trigonal Te (P3121, no. 152) was studied in LDA (VWN) (remark: doubtful: it includes the strain energy of another functional's geometry), where its E − E(C2/m) equals -16.39 meV atom⁻¹.
Within GFN1-xTB (tight binding), face-centered cubic Ir (at p = 10 GPa) is found to have a volume per atom of 14.6 Å3/atom. As measured, Ir (Fm-3m) at ambient pressure has a volume of 14.15 Å³/atom (diffraction).
Within DFT-LDA, monoclinic ordered Cd0.25Zn0.75F2 (C2/m, no. 12) (remark: doubtful: it includes the strain energy of another functional's geometry) is found to have a ΔEf of -2.42 eV per atom.
rhombohedral NiZn (R-3m, no. 166) was studied in GGA-PBEsol, where its crystal density equals 8.848 g/cm³, its avg. NN distance rNN equals 2.495 Å, its cell length a equals 2.596 Å, its c equals 11.97 Å and its minimum distance from Ni to any other atom equals 2.495 Å.
ZrWO5 (Pm) (-4.5% biaxial strain in the (100) plane) was studied in GGA-PBEsol, where its volume per atom equals 12.8 Å3/atom.
Within RPBE, cubic PbRuO3 (Pm-3m, no. 221) (at p = 10 GPa) is found to have a net spin moment of 0.28 μB per atom.
Within GGA-PBE, rhombohedral ordered Cd0.5Zn0.5Se (R3m, no. 160) is found to have a volume per atom of 26.6 Å3/atom.
Li6S2HI (C2) (+3% biaxial strain in the (001) plane) was studied in MACE-MPA-0 (machine-learned potential), where its total energy per atom referenced to zero strain equals 5.120 meV atom⁻¹ and its ⟨σ∥⟩ (tension positive) equals 1.446 GPa.